| Formula | Symmetry | Case | Theory | Remark | V/N [Å³ per atom] | observed |
|---|---|---|---|---|---|---|
| zinc-blende CdS | F-43m | - | PBE+D3(BJ) | - | 25.1 | volume 24.81 Å³/atom (diffraction) |
| tetragonal Ba<sub>2</sub>LaO<sub>6</sub>V | I4/m | - | DFT (PBE) | - | 15.5 | - |
| tetragonal AgCuIn<sub>2</sub>Pt<sub>4</sub> | P4/mmm | - | DFT-LDA | - | 15.4 | - |
| rhombohedral AlInSe<sub>3</sub> | R3c | - | MACE-MPA-0 (machine-learned potential) | - | 23.4 | - |
| tetragonal PbSb<sub>2</sub>Te<sub>4</sub> | I-4m2 | - | SevenNet-0 (machine-learned potential) | - | 36.5 | - |
| tetragonal As<sub>2</sub>CeRh<sub>2</sub> | P4/nmm | - | DFT (PBE) | - | 18.3 | - |
| CoNi | Pm-3m | - | r2SCAN+rVV10 | - | 10.8 | - |
| trigonal CdMn<sub>3</sub>Se<sub>4</sub> | P-3m1 | at 1.5 GPa | DFT (PBE) | - | 20.1 | - |
| monoclinic CdPb<sub>3</sub>Se<sub>3</sub>Te | Cm | - | MACE-MPA-0 (machine-learned potential) | doubtful | 31.3 | - |
| CaBaZr2O6 | P4/mmm | - | SevenNet-l3i5+D3(BJ) (machine-learned potential) | - | 14.7 | - |
| monoclinic Cd<sub>2</sub>SSe<sub>2</sub>Zn | Cm | -2% (100) biaxial strain | DFT (PBEsol) | - | 24.6 | - |
| cubic perovskite CsCaCl3 | Pm-3m | -1.5% biaxial strain in the (110) plane | PET-MAD-S 1.6+D3(BJ) (machine-learned potential) | - | 30.4 | - |
| monoclinic CuSe<sub>2</sub>Y | P2<sub>1</sub>/c | +1.5% (100) biaxial strain | PET-OMat-S+D3(BJ) (machine-learned potential) | - | 20.5 | - |
| orthorhombic AuBi<sub>8</sub>Pd | C222 | -3% (100) biaxial strain | DFT (PBEsol) | - | 27.5 | - |
| Si5Ge7N16 | P1 | - | DFT (r2SCAN) | - | 11.5 | - |
| trigonal GeIn<sub>2</sub>Sb<sub>2</sub>Te<sub>7</sub> | P3m1 | - | r2SCAN+rVV10+SOC | - | 31.0 | - |